{"compound": "Ta17CuN18", "space_group": "R3m", "method": "hybrid DFT (HSE06)", "DOS near EF (about ±0.4 eV) [states/eV per atom]": 0.148}
{"compound": "NbVCo2", "space_group": "P4/mmm", "system": "(110) slab, film thickness 7.8 Å", "method": "N12", "electron work function [eV]": 3.97}
{"compound": "WPtAu", "space_group": "P4/nmm", "system": "(100) slab, film thickness 6.9 Å", "method": "r²SCAN+SOC", "DOS near EF (about ±0.2 eV) [states/eV per atom]": 0.660}
{"compound": "GdCo2Si2", "space_group": "I4/mmm", "system": "neutral silicon-site vacancy, relative to the pure elements, supercell of 40 atoms", "method": "PET-OMat-S (machine-learned potential)", "energy of formation [eV]": 3.50}
{"compound": "L12 NbRu3", "space_group": "Pm-3m", "system": "Ag substituting for Nb, 1 in 8", "method": "r²SCAN+rVV10", "remark": "doubtful", "energy of substitution [eV]": 3.33}
{"compound": "tetragonal silver gallium disulfide", "method": "SevenNet-l3i5+D3(BJ) (machine-learned potential)", "atomic volume [Å³ per atom]": 21.3, "lab value": "volume = 21.15 Å³/atom (diffraction)"}
{"compound": "Mn2Ni4Zn3", "space_group": "C2/m", "system": "(110) slab, film thickness 9.9 Å", "method": "DFT (PBEsol)", "electron work function [eV]": 4.31}
{"compound": "In2Ga3N3As2", "space_group": "Cm", "system": "(010) surface, 5.4 Å film", "method": "HISS", "calculated band gap [eV]": 1.78}
{"compound": "PtPd5As", "space_group": "P4/mmm", "system": "aluminum replacing arsenic, on 1 of 4 sublattice sites", "method": "PBEsol+DMFT", "maximum long-time d-shell magnetic moment in the paramagnetic phase [Bohr magnetons]": 0.049, "maximum instantaneous local moment of a d shell [Bohr magnetons]": 0.743}
{"compound": "monoclinic digallium trisulfide", "system": "tellurium replacing sulfur (site 2 of 3), on 1 of 18 sublattice sites", "method": "hybrid DFT (HSE06)", "remark": "doubtful: it includes the strain energy of another functional's geometry", "energy of substitution [eV]": 0.95}
{"compound": "Hf4C3S", "space_group": "R-3m", "system": "neutral interstitial hydrogen, supercell size: 32 atoms", "method": "HISS", "DOS near EF (about ±0.4 eV) [states/eV per atom]": 0.209}
{"compound": "HfTiGe4", "space_group": "C2/m", "system": "(110) surface, 8.9 Å film", "method": "optB88-vdW", "DOS near EF (about ±0.2 eV) [states/eV per atom]": 0.597}
{"compound": "V5Pd", "space_group": "C2/m", "system": "chromium replacing vanadium (site 2 of 3), on 1 of 20 sublattice sites", "method": "DFT (PBEsol)", "energy of substitution [eV]": 0.28}
{"compound": "VIr2Zn", "space_group": "P4/mmm", "method": "DFT (PBEsol)", "θD^el [K]": 364.3}
{"compound": "Rh4Ni5", "space_group": "I4/mmm", "system": "(100) slab, film thickness 7.7 Å", "method": "DFT (PBEsol)", "total magnetic moment per atom [Bohr magnetons per atom]": 0.61}
{"compound": "La6ZrO12", "space_group": "R-3", "system": "neutral native oxygen interstitial, relative to the pure elements, supercell of 38 atoms", "method": "DFT (PBEsol)", "energy of formation [eV]": 0.08}
{"compound": "Mg4CeNdSi4", "space_group": "I4/mmm", "method": "hybrid DFT (HSE06)", "remark": "doubtful: it includes the strain energy of another functional's geometry", "mixing energy relative to Mg2CeSi2 and Mg2NdSi2 in the P4/mmm structure [meV/atom]": -1.665}
{"compound": "ScSbO4", "space_group": "C2/c", "system": "neutral scandium-site vacancy, supercell size: 24 atoms", "method": "DFT (r2SCAN)", "average outward movement of the atoms coordinating the defect site [Å]": 0.141, "maximum atomic displacement in the host lattice [Å]": 0.248}
{"compound": "Ti3Ir2Sn3", "space_group": "P-62m", "method": "r²SCAN+SOC", "DOS near EF (about ±0.4 eV) [states/eV per atom]": 0.691}
{"compound": "LaScAl2", "space_group": "Fm-3m", "method": "DFT (r2SCAN)", "lattice parameter a [Å]": 7.195}
{"compound": "fergusonite gadolinium orthoniobate", "method": "DFT (PBEsol)", "total magnetic moment per atom [Bohr magnetons per atom]": 1.17}
{"compound": "Mg12RhIn3", "space_group": "P4/mmm", "system": "Ga substituting for In (site 2 of 2), 1 in 6", "method": "optPBE-vdW", "DOS near EF (about ±0.4 eV) [states/eV per atom]": 0.438}
{"compound": "RuAsP", "space_group": "P2/m", "system": "tin replacing arsenic, on 1 of 8 sublattice sites", "method": "PBEsol+DMFT", "maximum long-time d-shell magnetic moment in the paramagnetic phase [Bohr magnetons]": 0.064, "maximum instantaneous local moment of a d shell [Bohr magnetons]": 1.427}
{"compound": "barium vanadium trisulfide", "space_group": "Cmc21", "system": "(010) slab, film thickness 22.8 Å", "method": "DFT (PBEsol)", "average nearest-neighbour interatomic distance [Å]": 2.438, "slab thickness between the outermost nuclei [Å]": 21.03, "minimum atomic pair distance r_min [Å]": 2.184}
{"compound": "SrNiCuSi", "space_group": "P-6m2", "system": "neutral O interstitial, 32-atom cell, from the pure elements", "method": "MS-PBEl", "remark": "doubtful: it includes the strain energy of another functional's geometry", "energy of formation [eV]": -3.56}
{"compound": "L21 Co2MnGa", "system": "zinc replacing manganese, on 1 of 8 sublattice sites", "method": "DFT (r2SCAN)", "lattice parameter a [Å]": 5.712, "average distance from the dopant site to its 8 nearest neighbors [Å]": 2.424, "ΔV_atom/V_atom [%]": 1.816}
{"compound": "Nb2VW", "space_group": "Fm-3m", "method": "PET-OMat-S (machine-learned potential)", "atomic volume [Å³ per atom]": 16.6}
{"compound": "CaAgAsO4", "space_group": "I-4", "system": "neutral interstitial fluorine, supercell size: 28 atoms", "method": "DFT (r2SCAN)", "maximum atomic displacement in the host lattice [Å]": 1.237}
{"compound": "LaYSeS", "space_group": "R3m", "system": "scandium replacing yttrium, on 1 of 7 sublattice sites", "method": "GAM", "DOS near EF (about ±0.4 eV) [states/eV per atom]": 0.732}
{"compound": "Ti2VMoC4", "space_group": "R3m", "system": "(11-20) slab, film thickness 7.5 Å", "method": "HSE12s", "DOS near EF (about ±0.2 eV) [states/eV per atom]": 0.256}
{"compound": "K2CdGeSeS3", "space_group": "Cm", "method": "SCAN", "remark": "doubtful: it includes the strain energy of another functional's geometry", "mixing energy relative to K2CdGeSe4 and K2CdGeS4 in the I-42m structure [meV/atom]": 4.237}
{"compound": "YCuPbS3", "space_group": "Pnma", "system": "antimony replacing lead, on 1 of 8 sublattice sites", "method": "DFT (PBEsol)", "remark": "doubtful: the cells may differ in a second way, such as a distortion that only some of them made, so their differences needn't come from the stated change", "energy of substitution [eV]": 1.82}